First-principles data

compound & symmetry & case & method & remark & result & observed \\
\hline
CdZnSn$_{2}$Sb$_{4}$ & I$\bar{4}$ & at 300 K & r2SCAN+rVV10 & - & lattice thermal conductivity 7.1 W/(m K); isotopically pure lattice thermal conductivity 7.2 W/(m K); lattice thermal conductivity in 100 nm grains 3.1 W/(m K); lattice thermal diffusivity 5.8 mm²/s; isochoric heat capacity 1.22 MJ/(m³ K); heat capacity weighted anharmonic linewidth percent of frequency 1.2 & - \\
TaB & Cmcm & at 600 K & r2SCAN & metallic, and in good metals electrons carry most of the heat; by r2SCAN, their part is 81 W/(m K) at 300 K; the lattice part leaves out scattering by electrons, so may be too high & lattice thermal conductivity (a) 52 W/(m K); lattice thermal conductivity (b) 41 W/(m K); lattice thermal conductivity (c) 64 W/(m K) & - \\
BaPtGeO$_{6}$ & P312 & at 600 K & r2SCAN & - & lattice thermal conductivity 2.3 W/(m K); isotopically pure lattice thermal conductivity 2.3 W/(m K); lattice thermal conductivity in 100 nm grains 2.0 W/(m K); lattice thermal diffusivity 0.89 mm²/s; isochoric heat capacity 2.61 MJ/(m³ K); heat capacity weighted anharmonic linewidth percent of frequency 4.0 & - \\
ThWO$_{4}$(TeO$_{3}$) & P2$_{1}$/c & at 300 K & r2SCAN & - & lattice thermal conductivity 1.9 W/(m K); isotopically pure lattice thermal conductivity 1.9 W/(m K); lattice thermal conductivity in 100 nm grains 1.6 W/(m K); lattice thermal diffusivity 0.80 mm²/s; isochoric heat capacity 2.32 MJ/(m³ K); heat capacity weighted anharmonic linewidth percent of frequency 2.9 & - \\
MgCoGe$_{2}$O$_{6}$ & P$\bar{1}$ & at 300 K & r2SCAN+U & - & lattice thermal conductivity (a) 14 W/(m K); lattice thermal conductivity (b) 9.5 W/(m K); lattice thermal conductivity (c) 9.4 W/(m K) & - \\
Al$_{4}$(P$_{2}$S$_{6}$)$_{3}$ & C2 & at 300 K & r2SCAN+rVV10 & - & lattice thermal conductivity 5.9 W/(m K); isotopically pure lattice thermal conductivity 6.0 W/(m K); lattice thermal conductivity in 100 nm grains 3.3 W/(m K); lattice thermal diffusivity 3.5 mm²/s; isochoric heat capacity 1.68 MJ/(m³ K); heat capacity weighted anharmonic linewidth percent of frequency 1.4 & - \\
MgZn3O4 & Pmn21 & at 300 K & r2SCAN & - & lattice thermal conductivity (a) 26 W/(m K); lattice thermal conductivity (b) 26 W/(m K); lattice thermal conductivity (c) 30 W/(m K) & - \\
Mg2CdS3 & Fdd2 & at 300 K & r2SCAN & - & lattice thermal conductivity 6.5 W/(m K); isotopically pure lattice thermal conductivity 6.6 W/(m K); lattice thermal conductivity in 100 nm grains 2.8 W/(m K); lattice thermal diffusivity 4.2 mm²/s; isochoric heat capacity 1.57 MJ/(m³ K); heat capacity weighted anharmonic linewidth percent of frequency 1.2 & - \\
CoSbS & P2$_{1}$3 & at 300 K & r2SCAN & - & lattice thermal conductivity 15 W/(m K); isotopically pure lattice thermal conductivity 15 W/(m K); lattice thermal conductivity in 100 nm grains 7.6 W/(m K); lattice thermal diffusivity 6.5 mm²/s; isochoric heat capacity 2.25 MJ/(m³ K); heat capacity weighted anharmonic linewidth percent of frequency 0.37 & CoSbS (Pbca): thermal conductivity = 7.86 W/(m K) (polycrystal, 98% dense, 300 K, laser flash with DSC heat capacity) \\
BaSnTeO$_{6}$ & P$\bar{3}$1c & at 300 K & r2SCAN & - & lattice thermal conductivity (a) 7.5 W/(m K); lattice thermal conductivity (b) 7.5 W/(m K); lattice thermal conductivity (c) 3.6 W/(m K) & - \\
PbMgF$_{6}$ & R$\bar{3}$ & at 600 K & r2SCAN & - & lattice thermal conductivity (a) 2.2 W/(m K); lattice thermal conductivity (b) 2.2 W/(m K); lattice thermal conductivity (c) 3.0 W/(m K) & - \\
Ba$_{5}$SrS$_{6}$ & C2/m & at 600 K & r2SCAN+rVV10 & - & lattice thermal conductivity 2.4 W/(m K); isotopically pure lattice thermal conductivity 2.4 W/(m K); lattice thermal conductivity in 100 nm grains 1.6 W/(m K); lattice thermal diffusivity 1.8 mm²/s; isochoric heat capacity 1.29 MJ/(m³ K); heat capacity weighted anharmonic linewidth percent of frequency 5.5 & - \\
CaBiSbO6 & P-31c & at 300 K & r2SCAN & - & lattice thermal conductivity (a) 9.2 W/(m K); lattice thermal conductivity (b) 9.2 W/(m K); lattice thermal conductivity (c) 3.6 W/(m K) & - \\
GdP$_{5}$ & P2$_{1}$/m & at 600 K & r2SCAN & - & lattice thermal conductivity 3.4 W/(m K); isotopically pure lattice thermal conductivity 3.4 W/(m K); lattice thermal conductivity in 100 nm grains 2.3 W/(m K); lattice thermal diffusivity 1.8 mm²/s; isochoric heat capacity 1.91 MJ/(m³ K); heat capacity weighted anharmonic linewidth percent of frequency 2.3 & - \\
MoO(PO$_{4}$) & Cc & at 600 K & r2SCAN+U & - & lattice thermal conductivity 2.5 W/(m K); isotopically pure lattice thermal conductivity 2.5 W/(m K); lattice thermal conductivity in 100 nm grains 2.2 W/(m K); lattice thermal diffusivity 0.87 mm²/s; isochoric heat capacity 2.89 MJ/(m³ K); heat capacity weighted anharmonic linewidth percent of frequency 3.8 & - \\
YbAl$_{3}$(BO$_{3}$)$_{4}$ & R32 & at 300 K & r2SCAN & - & lattice thermal conductivity 5.8 W/(m K); isotopically pure lattice thermal conductivity 5.9 W/(m K); lattice thermal conductivity in 100 nm grains 5.1 W/(m K); lattice thermal diffusivity 2.1 mm²/s; isochoric heat capacity 2.72 MJ/(m³ K); heat capacity weighted anharmonic linewidth percent of frequency 1.5 & - \\
CaGeF & R$\bar{3}$m & at 300 K & r2SCAN & - & lattice thermal conductivity (a) 4.1 W/(m K); lattice thermal conductivity (b) 4.1 W/(m K); lattice thermal conductivity (c) 3.9 W/(m K) & - \\
Sr$_{2}$MnHfS$_{5}$ & Cmc2$_{1}$ & at 600 K & r2SCAN & - & lattice thermal conductivity (a) 1.3 W/(m K); lattice thermal conductivity (b) 0.62 W/(m K); lattice thermal conductivity (c) 0.54 W/(m K) & - \\
B19 TiAu & Pmma & at 600 K & r2SCAN & metallic, and in good metals electrons carry most of the heat; the lattice part leaves out scattering by electrons, so may be too high & lattice thermal conductivity 2.5 W/(m K); isotopically pure lattice thermal conductivity 2.5 W/(m K); lattice thermal conductivity in 100 nm grains 2.0 W/(m K); lattice thermal diffusivity 1.0 mm²/s; isochoric heat capacity 2.43 MJ/(m³ K); heat capacity weighted anharmonic linewidth percent of frequency 3.5 & - \\
wolframite-type GaTaO4 & P2/c & at 300 K & r2SCAN & - & lattice thermal conductivity 9.4 W/(m K); isotopically pure lattice thermal conductivity 9.5 W/(m K); lattice thermal conductivity in 100 nm grains 6.1 W/(m K); lattice thermal diffusivity 3.3 mm²/s; isochoric heat capacity 2.89 MJ/(m³ K); heat capacity weighted anharmonic linewidth percent of frequency 1.9 & - \\
YWN$_{3}$ & Ama2 & at 600 K & r2SCAN & - & lattice thermal conductivity (a) 5.1 W/(m K); lattice thermal conductivity (b) 2.5 W/(m K); lattice thermal conductivity (c) 1.9 W/(m K) & - \\
Cd$_{2}$SnGeP$_{4}$ & I$\bar{4}$ & at 600 K & r2SCAN & - & lattice thermal conductivity (a) 5.9 W/(m K); lattice thermal conductivity (b) 5.9 W/(m K); lattice thermal conductivity (c) 5.5 W/(m K) & - \\
LiBaMnO$_{3}$ & Cmcm & at 300 K & r2SCAN+U & - & lattice thermal conductivity 3.3 W/(m K); isotopically pure lattice thermal conductivity 3.4 W/(m K); lattice thermal conductivity in 100 nm grains 2.7 W/(m K); lattice thermal diffusivity 1.3 mm²/s; isochoric heat capacity 2.63 MJ/(m³ K); heat capacity weighted anharmonic linewidth percent of frequency 5.3 & - \\
Cr(SO$_{4}$)F & P$\bar{1}$ & at 600 K & r2SCAN+U & - & lattice thermal conductivity (a) 2.8 W/(m K); lattice thermal conductivity (b) 2.3 W/(m K); lattice thermal conductivity (c) 2.6 W/(m K) & - \\